When cesium strontium bromide (P1) is calculated with revPBE+D3(BJ) (remark: doubtful), the hole effective mass m_h* harmonically averaged over directions is 1.849 mₑ.
When GeIn2Sb2Te7 (P3m1) (in the unit cell of GeBi2Sb2Te7) is calculated with rev-vdW-DF2, the mean nearest-neighbour (NN) spacing is 3.005 Å and the ⟨d_NN⟩ (In site, 6-fold coordination) is 3.058 Å.
When Zr2TiVC4 (Pmmm) is calculated with revPBE, the calculated bandgap is 0.0 eV.
We ran HSEsol on a 2D slab of BiSbSTe2 and found that its calculated lowest direct band-gap energy E_dir is 1.424 eV.
When Sr2N (R-3m) (+2.4% uniaxial strain along [0001]) is calculated with PET-OMAD-S (machine-learned potential) (remark: without LO-TO splitting), the maximum zone-center phonon frequency (no LO-TO splitting) is 346 1/cm.
When NaLaHf2O6 (Fm-3m) is calculated with MACE-MPA-0 (machine-learned potential), the ΔH_f is -3.3 eV per atom.
When Cd4Zn2S3Se3 (P3m1) is calculated with revTPSS, the electron effective mass is 0.11 mₑ.
When cubic niobium nitride (pressure: 9 GPa) is calculated with GGA-PBEsol, the cell volume per atom is 10 Å3/atom. When NbN (Fm-3m) at ambient pressure is measured, the volume is 10.52 Å³/atom (diffraction).
When zirconium tetrachloride (P2/c) (+2.25% [010]/[001] shear strain) is calculated with PET-OMAD-S+D3(BJ) (machine-learned potential), the energy relative to the unstrained structure is 0.473 meV atom⁻¹ and the shearing stress is 0.260 GPa.
When FeCoNi2 (Pmm2) (-0.5% uniaxial strain along [001]) is calculated with GGA-PBE, the distance from Ni to its farthest first-shell neighbor is 2.577 Å and the mean lateral strain ε_lat is 0.146 %.
When ScIn3O6 (R3) is calculated with GGA-PBEsol, the electron effective mass is 0.27 mₑ.
When Cu6STe5 (Pmm2) (+1.5% equibiaxial strain in (001), other strain components zero) is calculated with r²SCAN (remark: doubtful: it includes the strain energy of another functional's geometry), the energy relative to the unstrained structure is -9.590 meV atom⁻¹.